According to PET-OMat-S (machine-learned potential), W2Zr3N5 [P-6m2] has a volume of 11.5 Å³/atom.
According to rev-vdW-DF2, Mg2SrZn2 [I4/mmm] has a density of states within about 0.2 eV of the Fermi level of 0.587 states/eV per atom.
At the SevenNet-0 (machine-learned potential) level, CoNiAlSi2 [P21/m] shows an energy relative to the P2/c order of -0.43 meV/atom.
According to HSE06, O4TiV [P-42_1m] has a net magnetic moment of 0.17 μB/atom.
According to RS-DDH, PbMn2Cl6 [P-31m] (+2% uniaxial strain along [0001]) has a largest spin moment on one atom of 4.551 μB.
At the LDA level, Ge2SbScTe5 [P3m1] (pressure: 3 GPa) shows a volume of 26.7 Å³/atom.
At the HSE06 level, Ag3Au [Pmm2] (remark: doubtful) shows a density of states within about 0.2 eV of the Fermi level of 0.247 states/eV per atom and a mean Fermi velocity of 13.74 10⁵ m/s.
At the PBEsol level, Ce2HfN2S2 [I4/mmm] shows a formation energy of -1.85 eV/atom.
At the r²SCAN level, CMo2NTi2 [Imm2] (-4.5% biaxial strain parallel to (100)) shows a volume of 12.0 Å³/atom.
At the PBEsol level, Br6Cs2KMo [Fm-3m] shows a volume of 35.8 Å³/atom.
According to LDA (VWN), Hf2Cu2PbSiAs2 [P-4m2] has a density of states within about 0.2 eV of the Fermi level of 0.145 states/eV per atom.
According to WC, CuOSc3 [Cmcm] (-1% strain applied along the [100] axis) has a density of states within about 0.2 eV of the Fermi level of 0.866 states/eV per atom.
At the r²SCAN level, TiMo3W2PtCu [Pm] shows a density of 13.14 g/cm³, a mean distance to the nearest neighbour of 2.523 Å, a lattice constant a of 4.954 Å, a lattice constant b of 4.937 Å, a lattice constant c of 4.971 Å and a β of the conventional cell of 90.18 °.
At the r²SCAN level, Cs2TiF2Br2Cl2 [Fmmm] (remark: doubtful) shows a mean electron effective mass of 2.66 m_e.
According to PET-OMat-S (machine-learned potential), YbIn2O4 [C2/m] (+4.5% shear strain between [0001] and [1-100]) has an energy relative to the unstrained cell of 3.686 meV/atom and a shear stress of 1.705 GPa.
At the WC level, HfPSiZr [P-6m2] (remark: doubtful: it includes the strain energy of another functional's geometry) shows a formation energy of -1.03 eV/atom.
According to HSE06, Cd2MnZn4 [I4/mmm] (remark: not the ground state) has a density of states within about 0.2 eV of the Fermi level of 0.381 states/eV per atom, a spin polarisation near the Fermi level of -29.12 % and a largest spin moment on one atom of 4.253 μB.
According to PBEsol, F3O3Rb3Te [R3] (remark: without LO-TO splitting) has a highest zone-center phonon frequency of 758 cm-1.
At the PBEsol level, SnGe2C3Si2 [P1] (+2.4% biaxial strain in the (001) plane) shows a volume of 14.7 Å³/atom.
According to M11-L, iron tetraboride [Pnnm] (+1.5% biaxial strain parallel to (001)) has a calculated band gap of 0.00 eV. Experimentally, unstrained FeB4 (Pnnm) has a band gap of 0 eV (a metal, no gap).
At the HSE06 level, CaSbAsO6 [P312] (remark: doubtful: it includes the strain energy of another functional's geometry) shows a formation energy of -1.90 eV/atom.
According to HSE06, GaNiPtRh [F-43m] (+2.25% biaxial strain parallel to (110)) has a net magnetic moment of 0.29 μB/atom.
At the PBEsol level, Ir8Ni [I4/mmm] shows a bulk modulus of 366 GPa.
At the r2SCAN+rVV10 level, CN4Si2 [Aea2] (-0.5% strain applied along the [010] axis) (remark: doubtful) shows a hole mass (harmonic mean over directions) of 2.111 m_e.
At the HSE06 level, CuNpOSb [P4/nmm] shows a largest spin moment on one atom of 3.385 μB.
At the r²SCAN level, Co2CrGe [P4/mmm] (-0.8% biaxial strain parallel to (110)) shows a volume of 11.5 Å³/atom.
At the PBEsol level, Ca2Bi2S7 [Imma] (remark: doubtful) shows a density of states within about 0.4 eV of the Fermi level of 0.239 states/eV per atom.
According to PBEsol, Bi2O2Se3Sr2 [C2/m] has a volume of 24.0 Å³/atom. In experiments on Bi2O2Se3Sr2 (P21/c), the volume is 24.33 Å³/atom (295 K, diffraction).
At the LDA level, silicon carbide [P-4m2] shows a volume of 10.4 Å³/atom. When SiC (24-layer polytype, R3m) is measured, the volume is 10.37 Å³/atom (diffraction).
At the PBEsol level, Cu2P2U [P-3m1] (+0.75% biaxial strain parallel to (10-10)) shows a lattice constant c of 6.359 Å, a density of 8.701 g/cm³, a mean distance to the nearest neighbour of 2.410 Å, a shortest distance from Cu to its first shell of neighbours of 2.323 Å, a longest distance from Cu to its first shell of neighbours of 2.374 Å and a strain normal to the (10-10) plane of -0.604 %.
At the r²SCAN level, Br6LiOs [R-3m] (pressure: 1 GPa) shows a volume of 31.6 Å³/atom.
According to PBEsol, CoFe3MnNi [P4mm] (-0.8% biaxial strain parallel to (001)) has a lattice constant a of 2.781 Å, a lattice constant c of 8.515 Å, a density of 8.575 g/cm³, a mean distance to the nearest neighbour of 2.414 Å, a shortest distance from Mn to its first shell of neighbours of 2.390 Å and a longest distance from Mn to its first shell of neighbours of 2.430 Å.